Simulation summary

When unstrained Bi2Te1.5S1.5 (alloy, R-3m) is measured, the band gap is 0.2 eV (ARPES at 10-80 K).
Q: What does DFT-LDA give for ordered Bi2Te1.5S1.5 [Pmn2_1] (+1.5% shear strain between [010] and [100])?
A: The calculated electronic band gap is 0.6 eV.

Task: estimate the HSE06 hybrid DFT result for Sr2CdSb2 [Cmc21] (-1% uniaxial strain along [001]).
Answer: calculated electronic band gap 1.2 eV